Computed values

SnGeSSe3 (space group Pm) by rev-vdW-DF2 => mean atomic volume 24.2 Å^3/atom
MgSc2Zn (space group P4mm) by DFT-r2SCAN => mean atomic volume 21.1 Å^3/atom
Al2In2P3As (space group Fmm2) by PET-OMat-S (machine-learned potential) => mean atomic volume 24.1 Å^3/atom
MgKCsSe2 (space group I-4m2) by PET-OMAD-S (machine-learned potential) => mean atomic volume 33.8 Å^3/atom
Ga2In3AsSb4 (space group R3m) by optB88-vdW => mean atomic volume 33.1 Å^3/atom
In3Ga5P8 (space group P3m1) by DFT-PBEsol => mean atomic volume 22.0 Å^3/atom
SrPdP (space group I41md), -1.5% uniaxial strain along [100] by HSE12 => mean atomic volume 21.4 Å^3/atom
Ni5Pt (space group P-6m2) by MS-B86bl (remark: doubtful: the cell isn't fully relaxed) => mean atomic volume 11.6 Å^3/atom
HgPd7 (space group Fm-3m) by DFT-HSE06 => mean atomic volume 15.5 Å^3/atom
AlSb (space group F-43m) by DFT-PBEsol => mean atomic volume 29.2 Å^3/atom [experiment: volume 28.86 Å³/atom (diffraction)]
CdScLaHg (space group F-43m) by PET-OMat-S (machine-learned potential) => mean atomic volume 26.6 Å^3/atom
RhIrCr2 (space group P4/mmm) by DFT-r2SCAN => mean atomic volume 12.7 Å^3/atom
In2Al2P3Sb (space group R3m), -1% biaxial strain in the (11-20) plane by r2SCAN+SOC => mean atomic volume 24.9 Å^3/atom
Rb2Zn2PAs (space group P-6m2) by WC => mean atomic volume 26.6 Å^3/atom
Pt6Te3Se (space group R3) by MS1 => mean atomic volume 20.1 Å^3/atom
Cd3ZnAs4O14 (space group C2) by DFT-HSE06 => mean atomic volume 13.3 Å^3/atom
Al6Ni2PtCoRu2 (space group I4mm) by SOGGA11 => mean atomic volume 13.2 Å^3/atom
CrNi3S4 (space group P-43m) by MACE-MPA-0 (machine-learned potential) => mean atomic volume 17.5 Å^3/atom
F (space group I4/m) by PET-OMat-S+D3(BJ) (machine-learned potential) => mean atomic volume 17.0 Å^3/atom
Al4ScN5 (space group I-4m2) by DFT (LDA) => mean atomic volume 11.0 Å^3/atom
spinel Ti2MgO4 by DFT-r2SCAN => mean atomic volume 10.8 Å^3/atom
Mg2Al2Se5 (space group P-3m1) by DFT (LDA) => mean atomic volume 22.7 Å^3/atom
ZnCu2Mg (space group Fm-3m) by DFT (LDA) => mean atomic volume 12.8 Å^3/atom
ZnCd2Mg3Te6 (space group P-4m2) by PET-OMat-S (machine-learned potential) => mean atomic volume 34.3 Å^3/atom
Bi2O2Se (space group Immm) by DFT (LDA) => mean atomic volume 21.9 Å^3/atom [experiment: Bi2O2Se (I4/mmm): volume 18.49 Å³/atom (diffraction)]
Si2Ge3C (space group Imm2), under biaxial strain of +1% in the (001) plane by GFN1-xTB (tight binding) => mean atomic volume 19.7 Å^3/atom
K4OCl2 (space group I4/mmm) by DFT (LDA) => mean atomic volume 26.6 Å^3/atom
Pb2Zr (space group Cmcm) by DFT-PBEsol => mean atomic volume 24.6 Å^3/atom
HfAuCu4 (space group F-43m), at 8 GPa by MS-B86bl => mean atomic volume 12.9 Å^3/atom
Sr6HfO8 (space group Fm-3m) by SevenNet-0 (machine-learned potential) => mean atomic volume 17.7 Å^3/atom
SnPbSeS (space group Pmm2), under biaxial strain of +3% in the (100) plane by BEEF-vdW => mean atomic volume 30.0 Å^3/atom
zinc blende BP (space group F-43m), under uniaxial strain of -2% in the [110] direction by DFT-HSE06 => mean atomic volume 11.4 Å^3/atom [experiment: unstrained BP (F-43m): volume 11.77 Å³/atom (diffraction)]